Compound; Space group; Method; Remark; Result; measured
orthorhombic RbAuSb; Imma; HSE06; -; computed bandgap 0.00 eV; -
monoclinic Fe2PoCl8; C2/m; r2SCAN+U+rVV10; -; E(VB) − E(VB−1) in the spin channel of the valence-band maximum 0.10 eV; -
monoclinic C4H10N2O10Zn; C2/c; r2SCAN+rVV10; -; "mean N Bader volume 6.1 Å3; mean H Bader volume 4.3 Å3; mean Zn Bader volume 8.7 Å3; mean C Bader volume 6.8 Å3; mean O Bader volume 14.3 Å3"; -
C4H6Cl2CuN2O2; Pc; r2SCAN+rVV10; -; 46 component of the elastic stiffness tensor in Voigt notation 3.1 GPa; -
monoclinic ThZr2F12; C2/m; r2SCAN; -; "hydrostatic pressure coefficient of the energy gap 47.1 meV/GPa; computed ∂E_g/∂(ln V) -5.04 eV; bulk modulus B 107 GPa"; -
tetragonal Ba2CaO2Cl2; I4/mmm; r2SCAN; -; computed bandgap 3.64 eV; -
Ca6ZrO8; Fm-3m; r2SCAN; -; "Pugh ratio (K/G) 1.48; v_l 7.66 km/s; S-wave velocity V_S 4.57 km/s; Debye sound velocity v_D 5.06 km/s; θ_D 618 K; κ_min 1.6 W/mK"; -
Ba8Bi4OF2; I4/mmm; r2SCAN+rVV10 shifted to the HSE06 gap; -; "long-wavelength refractive index 2.81; optical permittivity ε_opt 7.89; refractive index at 589 nm 3.33; optical anisotropy Δn in the long-wavelength limit 0.105; birefringence at 589 nm 0.037; direct absorption edge (α = 1 μm⁻¹) 1.32 eV"; -
Ba4YRe2O12; R-3m; r2SCAN; -; "occupation n_2p per O atom 4.9; barycentre of the filled part of the O 2p band referenced to the Fermi energy -4.60 eV"; -
monoclinic SbN2Te2; C2/m; r2SCAN+rVV10; -; 46 component of the elastic stiffness tensor in Voigt notation -0.2 GPa; -
tetragonal Pt6InAs; P4/mmm; r2SCAN; metallic, and in good metals electrons carry most of the heat; "Pugh ratio (K/G) 5.84; v_l 3.88 km/s; S-wave velocity V_S 1.45 km/s; Debye sound velocity v_D 1.64 km/s; θ_D 195 K; κ_min 0.60 W/mK"; -
AgI; P63mc; r2SCAN+rVV10; -; cell volume per atom 31.8 Å^3/atom; AgI (P6mm): volume 34.45 Å³/atom (diffraction)
monoclinic La4Bi2N; P21/m; r2SCAN+rVV10; -; computed E_g^SOC 0.00 eV; -
ErNiGa; Pnma; r2SCAN; -; cell volume per atom 17.2 Å^3/atom; -
hexagonal LaCo3Ga2; P6/mmm; r2SCAN; -; "PDOS(E_F) of lanthanum 5d orbitals per eV per atom of La 0.39; PDOS(E_F) of lanthanum 4f orbitals per eV per atom of La 0.076; PDOS(E_F) of cobalt 3d orbitals per eV per atom of Co 0.93; PDOS(E_F) of gallium 4s orbitals per eV per atom of Ga 0.028; PDOS(E_F) of gallium 4p orbitals per eV per atom of Ga 0.32"; -
orthorhombic La2Rh2Ga; Cmce; r2SCAN; metallic, and in good metals electrons carry most of the heat; "electronic heat conductivity λ_e at 300 K by the Wiedemann–Franz–Lorenz law 4.6 W/mK; Pugh ratio (K/G) 7.93; v_l 3.44 km/s; S-wave velocity V_S 1.13 km/s; Debye sound velocity v_D 1.29 km/s; θ_D 137 K; κ_min 0.40 W/mK"; -
NaPuMo2O8; I-4; r2SCAN; -; "electron density-of-states effective mass 6.8 m_0; conduction band effective density of states N_c at 300 K 4.5e+20 cm^-3; energy of the next same-spin conduction band above the lowest conduction band 0.03 eV; absolute energy difference between the majority- and minority-spin conduction band edges 0.29 eV; hole effective mass 29 m_0; DOS effective mass m*_DOS (holes) 15 m_0"; -
tetragonal NaCu2AcF8; I422; r2SCAN+U; -; magnetization M 0.00 μ_B/atom; -
orthorhombic NaInSeS; I212121; r2SCAN+rVV10; -; "occupation n_5s per In atom 1.0; mean energy of the filled indium 5s states measured from the valence band edge -5.76 eV; occupation n_5p per In atom 1.6; occupation n_4p per Se atom 4.8; mean energy of the filled selenium 4p states measured from the valence band edge -1.43 eV; occupation n_3p per S atom 4.9"; -
Cs2Mg3SnAs4; Cm; HSE06; -; "computed minimum direct energy gap 0.35 eV; computed E_g^SOC 0.28 eV; computed direct gap E_g,dir with spin-orbit coupling included 0.28 eV"; -
rhombohedral ordered ScMg0.25Zn0.75; R-3m; r2SCAN; -; DOS at E_F 0.74 per eV per atom; -
rhombohedral In2ZrI6; R-3; r2SCAN+rVV10; -; "electron density-of-states effective mass 4.0 m_0; conduction band effective density of states N_c at 300 K 2e+20 cm^-3; energy separation between the two lowest conduction bands 0.00 eV; hole effective mass 0.87 m_0; DOS effective mass m*_DOS (holes) 4.7 m_0; 300 K effective density of valence-band states N_V 2.5e+20 cm^-3"; -
Pd4Au3In; I4/mmm; r2SCAN; -; "11 component of the elastic stiffness tensor in Voigt notation 218 GPa; 12 component of the elastic stiffness tensor in Voigt notation 104 GPa; 13 component of the elastic stiffness tensor in Voigt notation 155 GPa; 33 component of the elastic stiffness tensor in Voigt notation 185 GPa; 44 component of the elastic stiffness tensor in Voigt notation 83.4 GPa; 66 component of the elastic stiffness tensor in Voigt notation 33.8 GPa"; -
triclinic C26H16N2S2; P-1; r2SCAN+rVV10; -; formation energy from the elements 0.05 eV per atom; -